Computed values

compound  symmetry  system  functional  remark  result  experimental value
CuO6Sr2V(210) surface  No. 225  -  r2SCAN  -  γ_surf 0.98 J/m2  -
copper molybdate (CuMoO4)  No. 12  -  r2SCAN+U+rVV10  -  atomic volume 12.6 Å^3/atom  CuMoO4 (P-1): volume = 12.68 Å³/atom (diffraction)
F64Sb16TeZn7  No. 12  -  HSE06  -  theoretical band gap with SOC 2.73 eV  -
F24GaV5  No. 2  -  r2SCAN+rVV10  -  net spin moment 0.00 μ_B/atom  -
CGaMn3  No. 63  -  r2SCAN  -  bulk modulus K 136 GPa  -
Co2PdPt  No. 123  -  r2SCAN  -  ΔE_f -0.06 eV atom⁻¹  -
CsN2Ta(301) surface  No. 122  -  r2SCAN  may be polar  γ_surf 1.55 J/m2  -
CuS3ScSr  No. 63  -  DD-r2SCANH with spin-orbit coupling  -  DD-r²SCANH E_g(min. direct) − E_g(fundamental) 0.20 eV  -
Heusler AlNi2Ta  -  -  r2SCAN  -  crystallographic density D_x 10.36 g cm⁻³; formation energy ΔE_cp relative to the most competing phases 16 meV/atom; E_coh 5.66 eV atom⁻¹; DOS at the Fermi level 0.51 per eV per atom  -
dimolybdenum phosphide (Mo2P)  No. 11  -  r2SCAN  -  crystallographic density D_x 8.32 g cm⁻³; formation energy ΔE_cp relative to the most competing phases 12 meV/atom; E_coh 5.34 eV atom⁻¹; DOS at the Fermi level 0.50 per eV per atom  -
arsenic trisulfide (As2S3)  No. 31  (010) facet  r2SCAN+rVV10  -  ionization potential 6.12 eV  -
AcBC2La2N(001) surface  No. 63  -  r2SCAN  -  γ_surf 0.88 J/m2  -
Ni6RuZn  No. 187  -  r2SCAN  -  shear elastic modulus 83 GPa; E 218 GPa  -
AlLiMgO6Te  No. 146  -  r2SCAN  -  bulk modulus K 135 GPa  -
NaCd26Se26At  R3m  -  HSEsol  -  crystallographic density D_x 5.64 g cm⁻³; formation energy ΔE_cp relative to the most competing phases 23 meV/atom  -
BiLiSeTe  No. 160  -  r2SCAN+rVV10  -  atomic volume 26.6 Å^3/atom  -
Heusler Co2TiSn  Fm-3m  -  r2SCAN  -  maximum on-site magnetic moment 1.25 μ_B; magnetisation μ_0M 0.42 T; spin polarization ratio at the Fermi energy (absolute value) 100 %; lowest energy among non-FM spin configurations, referenced to FM 122 meV per magnetic atom  ordered moment = 1.03 μB (for Co, Moment per Co), saturation moment per atom = 0.472 μB (Heusler, L2_1)
AsGeO7Sb  No. 4  -  r2SCAN+rVV10  -  bulk modulus K 62 GPa  -
As4Ir2SnTe  No. 58  -  r2SCAN  -  atomic volume 21.6 Å^3/atom  -
B2GaMoTa  No. 59  -  r2SCAN  -  net spin moment 0.00 μ_B/atom  -
Mg2Pt5Ge  Pbam  -  r2SCAN  -  crystallographic density D_x 15.15 g cm⁻³; formation energy ΔE_cp relative to the most competing phases -77 meV/atom; E_coh 5.20 eV atom⁻¹; DOS at the Fermi level 0.12 per eV per atom  -
Al7Te10  No. 155  -  a fit to the RPA's screening (on r2SCAN's bands)  -  reciprocal screening length 1.13 Å⁻¹  -
Fe2NiSi3  No. 65  -  r2SCAN  -  net spin moment 0.32 μ_B/atom  -
H2LiPd  No. 141  -  r2SCAN  -  crystallographic density D_x 5.85 g cm⁻³; formation energy ΔE_cp relative to the most competing phases -47 meV/atom; E_coh 2.98 eV atom⁻¹; DOS at the Fermi level 0.08 per eV per atom  -
B5C2Li2N3  No. 20  neutral N vacancy (V_N), μ_N at the N-rich limit  r2SCAN  -  defect formation energy 6.79 eV  -
Gd2Te2Se  R-3m  -  HSE06  -  theoretical smallest direct gap 1.58 eV; theoretical band gap with SOC 1.37 eV  -
AgHfTe4Y  No. 10  -  r2SCAN+rVV10  -  atomic volume 30.9 Å^3/atom  -
Ni3Sn8(001) surface  No. 123  -  the study of adsorption in HSE06 (starting from r2SCAN's structures)  -  HSE06 adsorption energy of H 0.43 eV  -
MgZrRh2  P63/mmc  (21-30) surface  r2SCAN  -  WF 3.75 eV  -
Ca2InRh2  No. 71  -  r2SCAN  -  ΔE_f -0.58 eV atom⁻¹  -
ordered Ge0.2Si0.8C  No. 4  -  the study of doping limits (r2SCAN, against HSE06's band edges)  -  VBM-referenced Fermi energy at the hole-doping limit -0.65 eV; n-type doping limit below the conduction band minimum -0.54 eV  -
Nb4Si3V  No. 140  -  r2SCAN  the magnetic order is undecided  maximum on-site magnetic moment 0.40 μ_B; magnetisation μ_0M 0.00 T; spin polarization ratio at the Fermi energy (absolute value) 0.00 %; lowest energy among non-FM spin configurations, referenced to FM -1 meV per magnetic atom  -